Compound	Space group	Case	measured	Method	Remark	Result
tetragonal Cu₂MgSiTe₄	I4̄2m	-	-	r²SCAN+rVV10	-	density 5.23 g/cm³; energy above competing phases 25 meV/atom; cohesive energy 3.43 eV/atom
tetragonal ordered InAs₀.₂₅P₀.₇₅	I4̄2m	-	-	r²SCAN+rVV10	-	energy of formation -0.35 eV/atom
tetragonal SrCdBi₂ (118)	I4/mmm	-	-	r²SCAN+rVV10	-	surface energy 0.65 J/m2
antiperovskite Ca₃SnO	-	-	volume = 22.59 Å³/atom (diffraction)	hybrid DFT (HSE06)	-	volume 22.5 Å³/atom
pyrochlore Mn₂Sc₂O₇	-	-	-	DFT (r2SCAN)	-	density 4.72 g/cm³; energy above competing phases -25 meV/atom; cohesive energy 6.00 eV/atom
rhombohedral barium zirconium borate	R3̄c	-	BaZr(BO3)2 (R3c): volume = 13.07 Å³/atom (diffraction)	r²SCAN+rVV10	-	volume 13.0 Å³/atom
rhombohedral LiGeF₃	R3m	-	-	r²SCAN+rVV10	-	energy of formation -2.62 eV/atom
tetragonal In₄PbBi₃ (301)	I4/mcm	-	-	r²SCAN+rVV10	-	surface energy 0.49 J/m2
scheelite-type BaWO4	I41/a	-	refractive index = 1.84	B3LYP, of the electrons alone, at long wavelengths	-	birefringence 0.005; refractive index 1.752
beta-silver orthovanadate	-	-	-	DFT (r2SCAN)	-	energy of formation -1.23 eV/atom
orthorhombic Sr₃Cu₄Ge₄ (011)	Immm	-	-	DFT (r2SCAN)	-	surface energy 0.97 J/m2
monoclinic Mg₂Ru₃O₈	C2/m	-	-	DFT (r2SCAN)	the magnetic order is undecided	net moment 0.46 μB/atom
hexagonal NaSrAs	P6̄2m	-	-	perturbation theory (r²SCAN)	-	electronic permittivity, as AMSET was given it 7.3
Zn3BeSe4	P-43m	bands: r2scan, direction: fastest, kelvin: 300, field: 100, length: 50	-	Monte Carlo on r²SCAN's valleys	-	mean velocity of electrons over their first 50 nm at 100 kV/cm 2.81 10⁷ cm/s; electron mobility along the field by Monte Carlo 650 cm²/(V s)
2H-silver aluminium oxide	-	-	-	DFT (r2SCAN)	-	energy of formation -2.18 eV/atom
monoclinic BeAl₂SiN₄	Pc	temperature: 300, grain: 20	-	hybrid DFT (HSE06)	-	lattice thermal conductivity in its best direction at 300 K by the Boltzmann equation in HSE06 125.24 W/(m K); mean lattice thermal conductivity with one isotope of each element at 300 K by the Boltzmann equation in HSE06 117.63 W/(m K); share of the heat-carrying phonons' scattering that is by four-phonon collisions at 300 K by the Boltzmann equation in HSE06 1.5 %; free path beyond which half of the heat is carried at 300 K by the Boltzmann equation in HSE06 240.6 nm; lattice thermal conductivity along a at 300 K by the Boltzmann equation in HSE06 124.65 W/(m K); lattice thermal conductivity along b at 300 K by the Boltzmann equation in HSE06 104.01 W/(m K)